First-principles data

When EuMg5Sb4 [P-3m1] is calculated with r²SCAN+rVV10, the avg. Bader charge (Eu) is 1.35 e, the avg. Bader charge (Mg) is 1.57 e and the avg. Bader charge (Sb) is -2.29 e.
We ran HSE06 on Pd3Bi2Se [C2/c] and found that its computed bandgap is 0.00 eV.
We ran r²SCAN+rVV10 on C6H14CuO8 [P2_1/c, monoclinic] and found that its distance between the nearest hydrogen and oxygen atoms is 0.99 angstrom, its distance between the nearest hydrogen and carbon atoms is 1.09 angstrom, its distance between the nearest carbon and oxygen atoms is 1.26 angstrom and its distance between the nearest copper and oxygen atoms is 1.96 angstrom.
We ran r²SCAN+rVV10 on KTaSe3 [P6_3mc, hexagonal] and found that its bulk resistivity times mean free path along the axis where the product is largest is 263 ×10⁻¹⁶ Ω m².
We ran r2SCAN on CrPt12Sn3 [P4/mmm, tetragonal] and found that its absolute local spin moment on Cr including SOC is 3.21 Bohr magnetons and its spin contribution to the total magnetic moment with SOC is 3.27 μB per formula unit.
We ran r2SCAN on Y3Cu2Zn [P4/mmm, tetragonal] and found that its ΔHf is -0.28 eV/atom.
When C8H12FNO4S [P-1, triclinic] is calculated with r²SCAN+rVV10, the S NQCC (absolute value) is 20.7 MHz, the highest ν_NQR(S) is 10.4 MHz, the EFG Vzz (F) is 22.6 ×10²¹ V/m² and the fluorine electric field gradient (EFG) asymmetry parameter is 0.09.
We ran r²SCAN+U on Sr2CoWO6 [C2/m] and found that its hole effective mass at 27° from the c* axis is 3.1 m_0, its hole effective mass along the b axis is 4.1 m_0 and its hole effective mass at 7° from [10−1] is 22 m_0.
We ran r2SCAN on Au3InSn3 [R-3] and found that its distance between the nearest gold and tin atoms is 2.76 angstrom and its distance between the nearest gold and indium atoms is 2.91 angstrom.
We ran r2SCAN on Ru4Rh2Pt3 [C2/m, monoclinic] and found that its ruthenium 4d density of states at the Fermi energy per eV per ruthenium atom is 1.03, its rhodium 4d density of states at the Fermi energy per eV per rhodium atom is 0.97 and its platinum 5d density of states at the Fermi energy per eV per platinum atom is 0.70.
We ran r2SCAN on YSbO2S [P2_1/m, monoclinic] and found that its effective electron mass at 16° to the [10−1] direction is 0.49 m_0, its effective electron mass in the b direction is 0.58 m_0 and its effective electron mass at 5° to the [101] direction is 4.0 m_0.
When Eu2ClF3 [P-4m2, tetragonal] is calculated with r2SCAN, the average electron effective mass is 0.50 m_0.
We ran r2SCAN on AgBiF5 [C2/c] and found that its absolute local spin moment on Ag including SOC is 0.48 Bohr magnetons.
When D022 TiAl3 [I4/mmm] is calculated with r2SCAN (remark: metallic, and in good metals electrons carry most of the heat), the κel at room temperature from the Wiedemann–Franz relation is 77 W/mK, the Pugh's ratio B/G is 1.19, the longitudinal acoustic velocity is 8.48 km/s, the shear sound velocity is 5.34 km/s, the mean acoustic wave velocity is 5.88 km/s, the T_Debye is 700 K and the minimum lattice thermal conductivity κ_min is 1.7 W/mK. Measurements on it find a Debye temperature of 681 K (single crystal, 295 K, from elastic constants, ultrasonic velocities).
We ran r2SCAN on La2RhPd3In2 [P3m1, trigonal] and found that its Im ε_inter at ħω = 3 eV is 9.3 and its Im ε_inter at ħω = 5 eV is 7.0.
We ran r2SCAN on Hf3RhC [Cmcm, orthorhombic] and found that its hafnium 5d density of states at the Fermi energy per eV per hafnium atom is 1.09, its rhodium 4d density of states at the Fermi energy per eV per rhodium atom is 0.53 and its carbon 2p density of states at the Fermi energy per eV per carbon atom is 0.14.